With PBEsol+SOC, we obtain for ZrVO4 [Pc] a magnetic moment per atom of 0.2 Bohr magnetons per atom.

With DFT-PBEsol, we obtain for CoPtGe [F-43m] (on the lattice of RhPtGe) (remark: doubtful) a magnetic moment per atom of 0.0 Bohr magnetons per atom.

Calculations on monoclinic Co2AgAl2 intermetallic [Cm] with MS-B86bl yield a magnetic moment per atom of 0.4 Bohr magnetons per atom.

Calculations on trigonal cobalt bismuth oxide CoBi2O6 [P-31m] (uniaxially strained by +2.4% along [0001], zero transverse strain) with r2SCAN+rVV10 yield a magnetic moment per atom of 0.3 Bohr magnetons per atom.

Calculations on orthorhombic Mn3Sn2Al intermetallic [Cmmm] with DFT (LDA) (remark: not the ground state) yield a magnetic moment per atom of 1.5 Bohr magnetons per atom.

Calculations on tetragonal Gd5YAg4Al2 intermetallic [I4/mmm] with DFT-PBEsol yield a magnetic moment per atom of 3.0 Bohr magnetons per atom.

In the lab, unstrained MnCo2Si (Fm-3m) shows a saturation moment per atom of 1.235 μB (polycrystal, 4.2 K, magnetisation at 70 kOe). With DFT-r2SCAN, we obtain for full-Heusler MnCo2Si (+3% (110) biaxial strain) a magnetic moment per atom of 1.3 Bohr magnetons per atom.

Calculations on triclinic calcium lanthanum ruthenium oxide Ca2LaRuO6 [P-1] with WC (remark: not the ground state) yield a magnetic moment per atom of 0.3 Bohr magnetons per atom.

Experimentally, Ni (Fm-3m) has a saturation moment per atom of 0.6 μB (bulk). With DFT (LDA), we obtain for hcp Ni [P63/mmc] a magnetic moment per atom of 0.6 Bohr magnetons per atom.

Calculations on orthorhombic Fr2Mn2BrCl5 [Amm2] (+1.6% uniaxial strain parallel to [100]) with DFT-PBEsol (remark: not the ground state) yield a magnetic moment per atom of 1.0 Bohr magnetons per atom.

Calculations on CoPdNi2In [P3m1] with SCAN yield a magnetic moment per atom of 0.5 Bohr magnetons per atom.

With DFT-PBEsol, we obtain for tetragonal cobalt aluminum silicide Co4Al3Si [P4/mmm] a magnetic moment per atom of 0.1 Bohr magnetons per atom.

Calculations on orthorhombic Ti4Co3Cu intermetallic [Pmmm] with PBEsol+SOC (remark: doubtful: the result may owe much to the strain of another method's geometry) yield a magnetic moment per atom of 0.2 Bohr magnetons per atom.

With DFT-PBEsol, we obtain for rhombohedral cesium neodymium selenide CsNdSe2 [R-3m] a magnetic moment per atom of 0.8 Bohr magnetons per atom.

Calculations on MgV2Br6 [C2/m] with HSE06+D3(BJ) (remark: not the ground state) yield a magnetic moment per atom of 0.7 Bohr magnetons per atom.

Calculations on VSnS3Se [Pm] with rev-vdW-DF2 yield a magnetic moment per atom of 0.1 Bohr magnetons per atom.